DFT results

| Compound | Symmetry | System | measured | Functional | Remark | Result |
|---|---|---|---|---|---|---|
| BaCaSn | - | (001) film, about 10 Å thick | - | DFT (LDA) | - | E_vac − E_VBM 2.61 eV |
| tetragonal Cd2OS | I-42d | (110) surface plane, thickness t = 7.7 Å | - | vdW-DF3-opt1 | - | electron affinity 4.99 eV |
| orthorhombic Al3Pt5 | Pbam | Tl substituting for Al (next to 2 Al and 10 Pt), on 1 of 12 sublattice sites | - | AM05 | doubtful: it includes the strain energy of another functional's geometry | substitution energy E_sub 2.82 eV |
| orthorhombic Al4RuMo | Cmmm | (010) surface plane, thickness t = 12.7 Å | - | DFT (r2SCAN) | doubtful: it includes the strain energy of another functional's geometry | surface energy σ 1.05 J m⁻² |
| monoclinic Sr2SiS4 | P21/m | O substituting for S (site 2 of 3), on 1 of 16 sublattice sites | Sr2SiS4 (P21/m): optical gap = 4.35 eV (roughly, the onset of absorption, at an unstated temperature, by diffuse reflectance, on a powder) | DFT-PBEsol | - | calculated largest spacing between adjacent energy levels near the Fermi level 2.846 eV; calculated energy separation between the highest filled and lowest empty states 2.846 eV |
| orthorhombic Al3Ta2 | Fdd2 | (100) surface plane, thickness t = 9.1 Å | - | DFT (r2SCAN) | - | surface energy σ 1.76 J m⁻² |
| monoclinic Al4In3ScN8 | C2 | neutral antisite Sc on the In sublattice (site 2 of 2), 32-atom supercell, elemental reference states | - | r²SCAN+D3(BJ)-ATM | doubtful: it includes the strain energy of another functional's geometry | formation energy E_f -3.36 eV |
| VNICl3 | - | freestanding sheet | - | LAK | - | E_vac − E_VBM 6.91 eV |
| triclinic ZrHf2Y4O12 | P1 | - | - | DFT (r2SCAN) | - | energy of mixing ΔE_mix (reference states: Y4Zr3O12 and Y4Hf3O12, both in space group P-1) -1.616 meV atom⁻¹ |
| Ca2Ni3AlSi4 | P-4m2 | neutral Si vacancy (site 3 of 3), 30-atom cell | - | r²SCAN+rVV10 | - | near-Fermi-level density of states (DOS, window half-width ≈ 0.4 eV) 0.452 states/eV per atom |
| monoclinic AuPd5 | C2/m | (100) surface plane, thickness t = 4.5 Å | - | HSE12 | - | electron work function 5.22 eV |
| orthorhombic ZnCa3 | Cmcm | neutral vacancy on the Ca sublattice (6-fold site), supercell of 24 atoms, under calcium-rich conditions | - | r²SCAN+D3(BJ) | - | formation energy E_f 1.56 eV |
| tetragonal In3Ni | P42/mnm | (100) surface plane, thickness t = 13.5 Å | - | DFT-PBEsol | - | ⟨d_NN⟩ 2.605 Å; separation of the film's two opposite outermost atomic planes 12.11 Å; shortest nearest-neighbor distance 2.478 Å |
| monoclinic In2PSb | P21/m | - | - | BEEF-vdW | - | near-Fermi-level density of states (DOS, window half-width ≈ 0.2 eV) 0.394 states/eV per atom |
| double perovskite NbAlCa2O6 | - | (010) surface plane, thickness t = 10.8 Å | - | DFT (r2SCAN) | - | electron affinity 2.94 eV |
| orthorhombic TiZrHf2N2 | Amm2 | - | - | DFT-PBEsol | - | atomic volume 14.5 Å³/atom |